Computed values

## BaSr2Ti3O9 (P-3m1, trigonal), +0.5% (0001) biaxial strain
mBJ results
remark: doubtful: the result may have an error that comes from the set-up or the analysis
effective mass of electrons: 0.79 m_e

## NaSi2N3 (Cmc21, orthorhombic), -2.4% axial strain in the [010] direction
GLLB-SC results
calculated E_gap: 7.0 eV

## MnFeNiO4 (Imma, orthorhombic), at a pressure of 5 GPa
GGA-PBEsol results
average DOS within approximately ±0.4 eV of the Fermi level: 0.368 states/eV per atom
highest spin moment of any atom: 3.347 μ_B

## Fe2RhCoAl4 (P4/mmm)
GGA-PBE results
cell volume per atom: 12 Å³ per atom

## In3GaSbAs3 (R3m, rhombohedral), +1% (0001) biaxial strain
GGA-PBE results
cell volume per atom: 30 Å³ per atom

## Li2NiAlO4 (C2/m, monoclinic), under biaxial strain of +3% in the (001) plane, other dimensions fixed
GGA-PBEsol results
average DOS within approximately ±0.2 eV of the Fermi level: 0.198 states/eV per atom
spin polarization around the Fermi energy: 99.84 %
highest spin moment of any atom: 0.735 μ_B
ΔE vs. the undeformed cell: 12.84 meV/atom
avg. in-plane stress (+ = tension): 8.454 GPa

## CeVO4 (I41/amd, tetragonal), +1.6% (100) biaxial strain
GGA-PBE results
total magnetic moment per atom: 0.2 μ_B/atom

## Ba2Bi2O5 (P21/c, monoclinic)
WC results
effective mass of electrons: 0.65 m_e

## AlGaO3 (R-3, rhombohedral)
GGA-PBE results
cell volume per atom: 9 Å³ per atom

## ZrC (P63/mmc, hexagonal), initial space group P63/mmc
GGA-PBEsol results
formation energy: -0.8 eV/atom
experimental value: ZrC (Fm-3m): formation enthalpy = -48.5 kcal/mol (298 K)

## AuSn2 (Fm-3m)
DFT-LDA results
average DOS within approximately ±0.2 eV of the Fermi level: 0.531 states/eV per atom

## NaSmS2 (P4/mmm, tetragonal)
PET-OMat-S (machine-learned potential) results
elastic tensor component C44: 21.78 GPa
Poisson's ratio from the Hill-averaged bulk and shear moduli: 0.266
longitudinal sound speed in the polycrystalline material: 4.957 km/s
transverse elastic wave velocity in the polycrystal: 2.800 km/s
Debye characteristic temperature from elastic data: 325.8 K

## WMo3O12 (Pm), -0.75% biaxial strain in the (001) plane
rev-vdW-DF2 results
calculated E_gap: 1.2 eV

## B2 TiRh (Pm-3m)
GGA-PBE results
calculated density: 8.339 g cm⁻³
mean nearest-neighbor separation: 2.692 Å
cell parameter a: 3.108 Å
Ti-site bond length averaged over the 8 nearest neighbours: 2.692 Å
experimental value: a = 3.126 Å (CsCl type, 1273 K, X-ray diffraction); TiRh (phase not stated): density = 8.31 g/cm³

## L12 Ag3In
optB88-vdW results
frequency of the lowest Γ-point optical mode (negative values denote imaginary frequencies): 91.68 cm-1

## LaB4 (P4/mbm, tetragonal)
GGA-PBEsol results
cell volume per atom: 11 Å³ per atom
experimental value: volume = 11.21 Å³/atom (diffraction)

## Zn6HgTe7 (R3m, rhombohedral)
DFT-LDA results
cell volume per atom: 29 Å³ per atom

## In3AuSn (Cm, monoclinic), +1.2% (001) biaxial strain
PET-MAD-S 1.6 (machine-learned potential) results
ΔE vs. the undeformed cell: 1.243 meV/atom
avg. in-plane stress (+ = tension): 0.703 GPa

## α-cristobalite GeO2 (P41212), -2.4% biaxial strain in the (001) plane, other dimensions held
GGA-PBE results
ΔE vs. the undeformed cell: 3.395 meV/atom
avg. in-plane stress (+ = tension): -1.224 GPa

## GeC (Cm, monoclinic)
GFN1-xTB (tight binding) results
cell volume per atom: 13 Å³ per atom

## RuCoNi2Si8 (R-3m), +3.6% biaxial strain in the (11-20) plane
GFN1-xTB (tight binding) results
cell volume per atom: 15 Å³ per atom

## Pd (Fm-3m)
GGA-PBEsol results
elastic tensor component C44: 74.40 GPa
Poisson's ratio from the Hill-averaged bulk and shear moduli: 0.382
longitudinal sound speed in the polycrystalline material: 4.747 km/s
transverse elastic wave velocity in the polycrystal: 2.076 km/s
Debye characteristic temperature from elastic data: 286.0 K
experimental value: C44 = 72 GPa (cubic, single crystal, 298 K, adiabatic), Poisson's ratio = 0.39 (polycrystal, 295 K), longitudinal speed of sound = 4.64 km/s (cubic, 0 K), transverse speed of sound = 1900 m/s, or 1.9 km/s (fcc), Debye temperature = 283 K (calorimetric, low-temperature specific heat)

## MgInGaSnN4 (Pm, monoclinic)
PET-OMat-S (machine-learned potential) results
cell volume per atom: 14 Å³ per atom

## Pb2ZrNbO6 (P4/mmm, tetragonal), +1% axial strain in the [001] direction
TPSS results
average DOS within approximately ±0.2 eV of the Fermi level: 0.338 states/eV per atom
ΔE vs. the undeformed cell: 1.078 meV/atom
stress along the uniaxial loading direction (positive for tension): 2.709 GPa

## Sc2YAlO6 (R3, rhombohedral)
GGA-PBE results
cell volume per atom: 12 Å³ per atom

## Sr2TiReO6 (Fm-3m, cubic)
GGA-PBEsol results
average DOS within approximately ±0.2 eV of the Fermi level: 0.409 states/eV per atom
spin polarization around the Fermi energy: 6.39 %
highest spin moment of any atom: 0.105 μ_B

## tetragonal HfO2, at a pressure of 12 GPa
GW (G0W0@PBE) results
calculated E_gap: 6.2 eV
experimental value: HfO2 (phase not stated) at ambient pressure: band gap = 5.65 eV (300 K)

## SnPbSi6 (R3m, rhombohedral), at the lattice parameters of SnGeSi6
PET-MAD-S 1.6 (machine-learned potential) results
incompressibility: 96 GPa

## In3GaSb4 (P-43m, cubic)
r²SCAN results
calculated minimum vertical band gap: 0.300 eV

## AuInO2 (P4mm, tetragonal)
r²SCAN results
average DOS within approximately ±0.2 eV of the Fermi level: 0.542 states/eV per atom
average Fermi velocity: 2.237 10⁵ m/s

## BaSrTe2O6 (Pm, monoclinic), under biaxial strain of +3% in the (001) plane, other dimensions fixed
DFT-LDA results
avg. in-plane stress (+ = tension): 3.746 GPa

## BiSi2NbO8 (I-4m2), +0.75% uniaxial strain along [001]
GGA-PBE results
reciprocal of the direction-averaged inverse hole effective mass: 0.580 m_e
ΔE vs. the undeformed cell: 0.675 meV/atom
stress along the uniaxial loading direction (positive for tension): 2.540 GPa